First-principles data

- tetragonal AgCuCdSiTe4 in I-4, temperature: 600, bands: hse06, carriers: electrons, doping: 19: phonons at Γ and the response to a field (r2SCAN) static dielectric constant ε_s (AMSET input) 12.0, effective energy of the polar optical phonons 19 meV
- trigonal In4Sb2Se9 in P-3c1: derived from AMSET without the carriers' screening of phonons (r2SCAN's bands fitted to HSE06's, with spin-orbit coupling), and from the phonons' Boltzmann equation (r2SCAN) peak dimensionless figure of merit for electron carriers at room temperature with the calculated phonon thermal conductivity κ_ph 0.108
- Li2Sn2S3 in C2/m: HSE06 hybrid DFT computed E_g (direct) 1.05 eV
- hexagonal ThMn2Co3 in P6/mmm: r2SCAN meta-GGA net magnetic moment μ 1.7 μ_B/atom
- TiCo7 in Fm-3m: r2SCAN+DMFT at 600 K with a fixed double counting, paramagnetic, with an assumed rate for phonons (remark: with mostly assumed scattering) electrical resistivity at 600 K from dynamical mean-field theory 27 uOhm cm
- hexagonal ScHf5 in P-62m: the Boltzmann equation for a metal (r2SCAN, scaled by Ziman's formula, with PBEsol's spin-orbit correction) phonon contribution to the resistivity at 77 K from Ziman's formula with the r2SCAN functional and any spin-orbit coupling (SOC) correction 7.29 uOhm cm
- double perovskite Sr2FeSbO6 in P21/c: r2SCAN+U theoretical density 5.97 g/cm³, decomposition energy (negative if stable) -41 meV atom⁻¹
- fergusonite lanthanum niobate in C2/c: r2SCAN+rVV10 bulk modulus B_0 123 GPa [expt.: bulk modulus = 111 GPa (high-pressure study to 3.3 GPa)]
- Fe8Ga in I4/mmm: r2SCAN meta-GGA formation enthalpy 0.0 eV per atom
- monoclinic Sc3SiSe2 in C2/c: r2SCAN meta-GGA lowest principal value of ρ_e-ph at room temperature from r2SCAN with any correction for spin-orbit interaction 18.65 uOhm cm
- monoclinic BiScO4 in P2/c: r2SCAN meta-GGA theoretical density 6.97 g/cm³, decomposition energy (negative if stable) 23 meV atom⁻¹, atomization energy per atom 5.08 eV per atom
- tetragonal Ag2GaAlTe4 in I-4: strained cells' levels (r2SCAN, without spin-orbit coupling) DP constant for holes 2.4 eV